Computed values

When Sr2ErPt4Al3 in P-4m2 is calculated with PET-OMat-S (machine-learned potential), the volume is 21.6 Å³ per atom.
We ran PET-OMat-S (machine-learned potential) on tetragonal PbMg4Se2Te3 in No. 119 and found that its volume is 33.6 Å³ per atom.
When monoclinic Mn4CuAgGa2 in No. 6 is calculated with PBEsol, the volume is 12.4 Å³ per atom.
We ran r2SCAN on SrTa2O6 in C2/m (+0.5% biaxial strain in the (100) plane) and found that its volume is 14.9 Å³ per atom. Experimentally, unstrained SrTa2O6 (Pnma) has a volume of 13.12 Å³/atom (diffraction).
We ran MACE-MPA-0 (machine-learned potential) on tetragonal Ni2Ir2GeSi in No. 123 and found that its volume is 14.5 Å³ per atom.
When C5H4F2OS2 in C2/c is calculated with r2SCAN+D3(BJ), the volume is 12.8 Å³ per atom.
When cubic CrRh in No. 221 is calculated with PBEsol, the volume is 13.4 Å³ per atom.
We ran PBEsol on hexagonal Lu3CuSiSe7 in No. 173 and found that its volume is 21.4 Å³ per atom.